According to PBE+D3(BJ), the (11-20) face of InBP2 [R3m] (3.6 Å film) has a theoretical band gap of 1.20 eV.
According to DFT (PBEsol), the (100) face of InSc2YN4 [I-4m2] (6.9 Å film) has a theoretical band gap of 0.86 eV.
At the DFT (r2SCAN) level, the (11-20) face of WC-type NbN [P-6m2] (7.4 Å film) shows a theoretical band gap of 0.00 eV. Experimentally, bulk NbN (phase not stated) has a band gap of 0 eV (a metal, no gap).
At the r2SCAN+rVV10 level, tetragonal Fe2As [P4/nmm] shows a theoretical band gap of 0.00 eV. Experimentally, it has a band gap of 0 eV (metallic, no gap).
According to HSE03, the (11-20) face of wurtzite AlN [P63mc] (7.8 Å film) has a theoretical band gap of 3.67 eV. Experiment gives bulk AlN (hexagonal, P63mc) a band gap of 6.0 eV.
According to DFT (PBE), a nanosheet of Sn3PbSr2O6 has a theoretical band gap of 1.02 eV.
At the PBE0@PBE level, Ga3PAsSb [Cm] shows a theoretical band gap of 1.42 eV.
According to hybrid DFT (HSE06), the (100) face of TaAs [I41md] (5.2 Å film) has a theoretical band gap of 0.00 eV.
According to DFT (PBE), the (010) surface of MoSi2C3 [Imm2] (19.3 Å film) has a theoretical band gap of 0.00 eV.
At the DFT (PBEsol) level, BaSrPbHfO6 [F-43m] shows a theoretical band gap of 2.47 eV.
According to DFT (PBE), the (10-10) face of hcp Sc (17.2 Å film) has a theoretical band gap of 0.00 eV. As measured, bulk Sc (P63/mmc) has a band gap of 0 eV (a metal, no gap).
According to HSE03, a nanosheet of GaInSe2 [P-3m1] (1 layer) has a theoretical band gap of 2.26 eV.
According to PBE+D3(BJ), the (010) surface of InGaAlP3 [Imm2] (4.0 Å film) has a theoretical band gap of 1.72 eV.
According to PW91, Al2NP [R3m] has a theoretical band gap of 0.00 eV.
According to DFT (LDA), a slab model of the (110) surface of FePt (about 8 Å thick, with Ru for the outermost Fe) has a theoretical band gap of 0.00 eV.
According to hybrid DFT (HSE06), the (100) face of BiSrO2Br [Cmcm] (11.7 Å film) has a theoretical band gap of 2.72 eV.